indium copper bismuth antimonide (In₄Cu₄BiSb₃) (space group P-43m, #215); r2SCAN; volume 22.5 Å³/atom
barium yttrium lutetium oxide (Ba₄Y₃LuO₁₀) (space group Cm, #8); r2SCAN; volume 18.4 Å³/atom
intermetallic Fe₂CoIr₆ (space group P-31m, #162), +1.5% biaxial strain in the (0001) plane; PBEsol; lowest q = 0 optical phonon frequency ν_opt (minus sign if imaginary) 88.98 cm^-1
ordered Mg₀.₅Zn₀.₅S (space group P-4m2, #115); PET-OMat-S (machine-learned potential); volume 21.6 Å³/atom
Ge₂As₂Te₅ (space group P-3m1, #164), -0.8% biaxial strain in the (10-10) plane; HLE16; theoretical minimum direct band gap 0.520 eV
KHCl₂ (space group R-3m, #166); r2SCAN; volume 30.7 Å³/atom
rhombohedral LaAlO3 (space group R-3c), +2.25% shear strain between [1-100] and [11-20]; QSGW; theoretical E_gap 6.10 eV; vs experimental value: unstrained LaAlO3 (R-3c): band gap 5.6 eV (single crystal, optical measurement)
intermetallic BaGa₃In (space group I4mm, #107), on the lattice of BaGa3Al; HSE06; electronic DOS in a window of about ±0.2 eV centered on the Fermi energy 0.239 states/eV per atom
Ag₂Au₂SnPbO₄ (space group C2, #5); r2SCAN (remark: doubtful); static dielectric constant ε0 14.4
AlB2-type NbB2 (space group P6/mmm); r2SCAN; phonon-limited basal-plane resistivity at room temperature 9.954 μΩ·cm; ρph(300 K) along c 9.818 μΩ·cm; electron-phonon coupling strength λ 0.800; electronic MFP λe (T = 300 K) 6.688 nm; vs experimental value: resistivity 12 μΩ cm (295 K, handbook value), resistivity 12 μΩ cm (293 K), electron–phonon coupling constant 0.36 (polycrystal, by McMillan's formula, McMillan formula from calorimetric Tc and Debye temperature)
cadmium nickel tin selenide (CdNiSnSe₄) (space group I-4, #82); SCAN+rVV10 (remark: not the ground state); largest local magnetic moment (spin contribution) 1.255 μ_B
InSbO₄ (space group P2₁/c, #14); PBEsol; formation enthalpy -1.56 eV atom⁻¹
ZrW2O8 (space group P-3m1); HISS; theoretical E_gap 5.84 eV; vs experimental value: ZrW2O8 (P213): optical gap 4.0 eV (at an unstated temperature)
Ga2PN (space group Pmc21); r2SCAN; κl,avg (300 K) 59.37 W m⁻¹ K⁻¹; Tr(κL)/3 at room temperature with zero isotopic mass variance 61.39 W m⁻¹ K⁻¹
intermetallic Au₆AgPd (space group Cmmm, #65), on the lattice of Au6LiAg; r2SCAN (remark: without LO-TO splitting); highest phonon wavenumber at q = 0 (without LO–TO splitting) 165 cm^-1
BaCuZnSn (space group R3m); PBEsol+D3(BJ); volume 23.8 Å³/atom
ordered Cd₀.₅Zn₀.₅In₂O₄ (space group R3m, #160), +1.6% biaxial strain in the (0001) plane, other dimensions held; HSE06 (remark: without LO-TO splitting); highest phonon wavenumber at q = 0 (without LO–TO splitting) 615 cm^-1
magnesium zinc cadmium selenide (Mg₄ZnCdSe₆) (space group C2/m, #12); MACE-MPA-0 (machine-learned potential); volume 21.1 Å³/atom
ordered ScGa₀.₅Al₁.₅ (space group Pmm2, #25); PBEsol; theoretical E_gap 0.00 eV
GeSiCSn (space group P-4m2, #115); HSE06; volume 18.1 Å³/atom
BSeCl (space group Amm2), +1% uniaxial strain along [010]; HSE06+D3; volume 26.5 Å³/atom
β-PtO2 (space group Pnnm), -4.5% uniaxial strain along [001]; SG4; elastic strain energy 23.95 meV/atom; axial stress under uniaxial loading (tensile positive) -15.19 GPa
Mg5Se3Te2 (space group R3m); r2SCAN; volume 29.1 Å³/atom
intermetallic Ta₅Pt (space group C2/m, #12), +1.5% biaxial strain in the (100) plane, other dimensions held; SevenNet-0 (machine-learned potential); elastic strain energy 10.64 meV/atom; ⟨σ∥⟩ (tension positive) 6.141 GPa
yttrium titanium boride (YTiB₄) (space group Immm, #71); r2SCAN; electron-phonon coupling strength λ 0.289; electronic MFP λe (T = 300 K) 11.81 nm
strontium lithium sulfide (SrLi₂S₂) (space group P-3m1, #164); r2SCAN+rVV10; crystal density 2.729 g/cm^3; mean distance to the closest neighbouring atom 2.542 Å; length of lattice vector a 4.126 Å; lattice constant c 6.834 Å; mean first-shell distance ⟨R⟩ for the Li site 2.433 Å
zincblende CdSe, +2.4% biaxial strain in the (110) plane; PET-OMAD-S (machine-learned potential); elastic strain energy 7.807 meV/atom; ⟨σ∥⟩ (tension positive) 1.848 GPa
intermetallic Pd₂AuZn₃ (space group P4/mmm, #123), +0.5% biaxial strain in the (001) plane; PET-OMAD-S (machine-learned potential); lowest q = 0 optical phonon frequency ν_opt (minus sign if imaginary) 61.95 cm^-1
ordered K₀.₅Li₀.₅TlO (space group Cm, #8); r2SCAN+D3(BJ)-ATM; harmonic mean of the directional hole effective masses 1.508 m_e
intermetallic Fe₉AlZn₂ (space group P-3m1, #164); r2SCAN+rVV10; formation enthalpy -0.05 eV atom⁻¹
GaAl2N3 (space group P4/nmm), +2.4% biaxial strain in the (110) plane; r2SCAN (remark: doubtful: two programs disagree under PBEsol); lattice thermal conductivity κL along c at room temperature 8.884 W m⁻¹ K⁻¹
CaMgSeS (space group Amm2, #38), -3.6% uniaxial strain along [010], other dimensions held; PBEsol; elastic strain energy 8.125 meV/atom; axial stress under uniaxial loading (tensile positive) -3.217 GPa